{"compound": "La₃Ni", "space_group": "Pnma, No. 62", "method": "revPBE", "volume [Å^3/atom]": 31.4}
{"compound": "Hf₅Sn₃", "space_group": "P6₃/mcm, No. 193", "method": "r2SCAN+D4", "formation energy per atom [eV atom⁻¹]": -0.45}
{"compound": "CdI2-type ZrSe₂", "method": "vdW-DF3-opt2", "remark": "without LO-TO splitting", "highest Γ-point phonon frequency [cm⁻¹]": 244}
{"compound": "Co2VGa", "space_group": "Fm-3m", "method": "DFT-PBEsol", "V spin magnetic moment ms [μB]": 0.23}
{"compound": "rock-salt PbSe", "space_group": "Fm-3m", "method": "DFT-HSE06", "bulk modulus B [GPa]": 51, "observed": "bulk modulus 54 GPa (cubic, from elastic constants)"}
{"compound": "β-Ag₈SnSe₆", "method": "DFT-PBEsol", "remark": "it relaxed far from the starting structure", "formation energy per atom [eV atom⁻¹]": -0.11, "observed": "formation enthalpy -320.4 kJ/mol (298 K, EMF)"}
{"compound": "α-quartz GeO2", "space_group": "P3121", "method": "DFT-HSE06", "a-axis lattice constant [Å]": 5.067, "lattice constant c [Å]": 5.699, "observed": "a = 4.986, c = 5.647 Å (hexagonal)"}
{"compound": "Ni2VGa", "space_group": "Fm-3m", "method": "HSE06+D3", "Ni spin magnetic moment ms [μB]": 0.89, "V spin magnetic moment ms [μB]": 1.97}
{"compound": "rock-salt LiBr", "method": "DFT-r2SCAN", "zone-center TO phonon frequency [cm⁻¹]": 158, "observed": "zone-centre TO phonon 170.9 cm⁻¹ (300 K)"}
{"compound": "YGa", "space_group": "Cmcm, No. 63", "method": "optB86b-vdW", "volume [Å^3/atom]": 23.5, "observed": "volume 23.79 Å³/atom (diffraction)"}
{"compound": "AlB2-type VB₂", "method": "rVV10", "bulk modulus B [GPa]": 283, "observed": "bulk modulus 286 GPa"}
{"compound": "kagome metal CsTi₃Bi₅", "method": "revPBE", "elastic modulus C33 [GPa]": 14.3, "elastic modulus C44 [GPa]": 4.6, "elastic modulus C66 [GPa]": 19.5}